First-principles data

Crystal; Space group; System; measured; Functional; Remark; Formation energy [eV/atom]
CaLi2; I4/mmm; -; CaLi2 (P63/mmc): formation enthalpy = -8.1 kJ/mol (by solution calorimetry); GGA-PBEsol; -; 0.0
CoAuSn8; C222; -; -; SevenNet-0 (machine-learned potential); -; -0.1
Ga4SSe2Te; P3m1; P3m1 ordering, 12% unlike pairs; -; PBE+D4; doubtful: it includes the strain energy of another functional's geometry; -0.5
HgS2Zn; P3m1; -; -; SevenNet-l3i5+D3(BJ) (machine-learned potential); -; -0.5
BaSrSn2S6; P-6m2; -; -; GGA-PBE; -; -0.9
cubic perovskite NaO3Sb; -; -; -; MACE-MPA-0 (machine-learned potential); -; -1.6
As2Pt3Se2; I213; -; -; GGA-PBE; -; -0.1
As2GaN3; Pm; -; -; PET-MAD-S 1.6 (machine-learned potential); -; 0.2
CoVSi2; Pmmm; -; -; r²SCAN; -; -0.3
HgLiSn; P63/mmc; -; -; GGA-PBEsol; -; -0.2
SSe3Zr2; P3m1; -; -; PBE+D3(BJ); -; -1.4
Cl2IIn3; P-6m2; -; -; GGA-PBE; -; -0.7
Al2BrSb; Cm; -; -; PET-OMAD-S+D3(BJ) (machine-learned potential); -; -0.2
CHf4N5Ta2; P-3m1; -; -; GGA-PBEsol; -; -1.5
AlCu2InO4; C2/m; -; -; GGA-PBEsol; -; -1.6
Hg2Pb2S5Sn; R3m; -; -; GGA-PBEsol; -; -0.3
BrPRe; P-6m2; -; -; MACE-MPA-0 (machine-learned potential); doubtful: it includes the strain energy of another functional's geometry; 0.2
Heusler Au2InTm; Fm-3m; -; -; r²SCAN+rVV10; -; -0.7
AlB5N3P3; Amm2; -; -; PBE+D3(BJ); -; -0.2
PdAuSn2; P-3m1; -; -; PET-OMat-S (machine-learned potential); -; -0.4
MgO5Zn4; I-4m2; -; -; r²SCAN; -; -1.9
Mg3Sn2O5; I4/mmm; -; -; GGA-PBE; -; -1.9
AlO4Ta; P-1; P-1 ordering, 53% unlike pairs; -; MACE-MPA-0 (machine-learned potential); -; -3.1
Mn2Hg2S3Se; R3m; -; -; GGA-PBE; not the ground state; -0.3
NbTaW2; Pmmm; -; -; rSCAN; doubtful: it includes the strain energy of another functional's geometry; -0.1
Co5NiSi3; Amm2; -; -; MACE-MPA-0 (machine-learned potential); -; -0.4
Mg7SeTe6; R-3m; -; -; GGA-PBE; -; -0.9
Hf2N5NbW2; Cm; -; -; GGA-PBE; doubtful: it includes the strain energy of another functional's geometry; -0.8
PrLa3Co8P8; P4/mmm; -; -; GGA-PBE; -; -1.0
Br3HgK; R-3c; -; Br3HgK (phase not stated): formation enthalpy = -550.2 kJ/mol; PBE+D4; -; -1.2
Cd4Se5Zn; Imm2; -; -; PET-MAD-S 1.6 (machine-learned potential); -; -0.8
GeNi3PtSi3; Pm; -; -; GGA-PBEsol; -; -0.6